PBE run on AgCu7O4 (space group R-3m), -1.5% uniaxial strain along [1-100] finished: strain-induced change in total energy = 0.209 meV atom⁻¹, uniaxial stress (+ tensile, − compressive) = -0.305 GPa
PBE run on NiAs-type MnSe, -2% biaxial strain in the (0001) plane (remark: without LO-TO splitting) finished: highest phonon wavenumber at q = 0 (without LO–TO splitting) = 194 1/cm
LDA run on Zn3Ge2 (space group P4/mbm), at 12 GPa finished: density of electronic states g(E) within roughly 0.2 eV on either side of the Fermi level = 0.333 states/eV per atom
rev-vdW-DF2 run on SnMoSe4 (space group P3m1) finished: mean atomic volume = 23.4 Å^3/atom
MACE-MPA-0+D3(BJ) (machine-learned potential) run on ordered In0.5Ga0.5S (space group R3m), on the lattice of InGaSe2 finished: G_Hill = 16.11 GPa, Hill-averaged Young's modulus = 36.75 GPa, c11 = 65.06 GPa, c12 = 16.74 GPa, c13 = -0.31 GPa, c33 = 20.97 GPa
HSE06 run on Sc2AlGaO6 (space group R3) finished: theoretical minimum vertical band gap = 6.606 eV
PET-OMat-S (machine-learned potential) run on MgSnTa2O8 (space group Amm2), -1% biaxial strain in the (010) plane finished: mean atomic volume = 13.9 Å^3/atom
PET-OMat-S (machine-learned potential) run on Sn4PbSi3 (space group Pmm2) finished: G_Hill = 20.45 GPa, Hill-averaged Young's modulus = 53.09 GPa, Hill-averaged Poisson ratio = 0.298, longitudinal sound velocity vl (polycrystalline) = 3.696 km/s, transverse acoustic velocity vT in polycrystalline form = 1.983 km/s, Debye temperature from elastic constants = 210.8 K
r2SCAN run on TaWB4 (space group P-6m2), on the lattice of ZrWB4 finished: density of electronic states g(E) within roughly 0.4 eV on either side of the Fermi level = 0.250 states/eV per atom
PBEsol run on LiLaSnP2 (space group Pmmm) finished: mean atomic volume = 20.4 Å^3/atom
PBE run on H4MnO2BrCl (space group Cm) finished: net magnetic moment μ = 0.56 Bohr magnetons per atom
PBEsol run on Ba2SnTiO6 (space group Fm-3m), -3% uniaxial strain along [110], other dimensions held finished: mean nearest-neighbor separation = 2.131 Å, shortest center-to-vertex distance in the Sn coordination polyhedron = 2.051 Å, maximum first-shell bond length around tin = 2.080 Å
LDA run on NbTa2ReTe8 (space group P3m1) (remark: doubtful) finished: density of electronic states g(E) within roughly 0.4 eV on either side of the Fermi level = 0.729 states/eV per atom
MACE-MPA-0+D3(BJ) (machine-learned potential) run on In4PAsSb2 (space group P3m1), -2.25% biaxial strain in the (0001) plane finished: mean atomic volume = 29.9 Å^3/atom
PBEsol run on ordered Hf0.5Zr0.5N (space group P4/mmm) finished: Debye temperature from elastic constants = 580.5 K
rev-vdW-DF2 run on PbBr2 (space group Cmce) (remark: doubtful: a label or description may not fit the structure that was computed) finished: maximum first-shell bond length around lead = 3.060 Å
PET-OMat-S (machine-learned potential) run on HfNb3O8 (space group C2/m) finished: lowest q = 0 optical phonon frequency ν_opt (minus sign if imaginary) = -184.0 1/cm
PBE run on paraelectric SnPS3, -0.75% biaxial strain in the (001) plane finished: strain-induced change in total energy = 0.331 meV atom⁻¹, average in-plane stress (tensile positive) = -0.255 GPa
PET-OMat-S (machine-learned potential) run on RuRhCo2 (space group Cmmm), -0.8% biaxial strain in the (001) plane finished: strain-induced change in total energy = 2.012 meV atom⁻¹, average in-plane stress (tensile positive) = -3.339 GPa
PBEsol run on rhombohedral BaTiO3 (remark: doubtful) finished: hole effective mass (harmonic mean over directions) = 1.156 mₑ
HSE06@PBE run on Cs2CdHgCl6 (space group Fm-3m) finished: theoretical minimum vertical band gap = 1.676 eV
PBEsol run on Cs2CuNbSe4 (space group Fddd) finished: mean atomic volume = 32.6 Å^3/atom [measured: volume = 33.39 Å³/atom (293 K, diffraction)]
PBEsol run on HfZrTi2O8 (space group Cmm2), -0.5% uniaxial strain along [100] (remark: without LO-TO splitting) finished: highest phonon wavenumber at q = 0 (without LO–TO splitting) = 794 1/cm
PBEsol run on Ti2CrN3 (space group Immm), +0.8% biaxial strain in the (001) plane finished: density of electronic states g(E) within roughly 0.2 eV on either side of the Fermi level = 0.382 states/eV per atom, spin polarization around the Fermi energy = -17.73 %, highest spin moment of any atom = 1.987 Bohr magnetons, strain-induced change in total energy = 1.767 meV atom⁻¹, average in-plane stress (tensile positive) = 4.473 GPa
PBE run on MgCu3O4 (space group Pm) finished: density of electronic states g(E) within roughly 0.2 eV on either side of the Fermi level = 0.779 states/eV per atom
SevenNet-0 (machine-learned potential) run on A15 Cr3Si, at 16 GPa finished: mean atomic volume = 10.8 Å^3/atom [measured: Cr3Si (Pm-3n) at ambient pressure: volume = 11.81 Å³/atom (diffraction)]
r²SCAN+rVV10 run on Heusler TaRu2Al finished: density of electronic states g(E) within roughly 0.2 eV on either side of the Fermi level = 0.016 states/eV per atom, G_Hill = 152.1 GPa, Hill-averaged Young's modulus = 383.1 GPa, c11 = 478.5 GPa, c12 = 159.3 GPa, c44 = 147.2 GPa
SevenNet-l3i5 (machine-learned potential) run on Ag3SbO3 (space group I-43m) finished: longitudinal sound velocity vl (polycrystalline) = 3.085 km/s, transverse acoustic velocity vT in polycrystalline form = 1.089 km/s, Debye temperature from elastic constants = 145.3 K
r²SCAN+D3(BJ) run on GeBr4 (space group P21/c), +4.5% biaxial strain in the (001) plane finished: cell parameter a = 10.59 Å, length of lattice vector b = 7.047 Å, cell length c = 10.04 Å, volumetric mass density = 3.567 g/cm3, mean nearest-neighbor separation = 2.282 Å, shortest center-to-vertex distance in the Ge coordination polyhedron = 2.280 Å [measured: GeBr4 (P21/c): a = 10.183, b = 6.779, c = 10.292 Å (single crystal, 93 K, single-crystal X-ray diffraction, on the paper's own axes)]
PBEsol run on Ga3Ge (space group C2/m) finished: mean atomic volume = 18.2 Å^3/atom
rev-vdW-DF2 run on MgZn2Sn3O6 (space group P4mm) finished: density of electronic states g(E) within roughly 0.4 eV on either side of the Fermi level = 0.091 states/eV per atom
r2SCAN run on ordered Ge0.375Si0.625 (space group R3m) finished: mean atomic volume = 21.0 Å^3/atom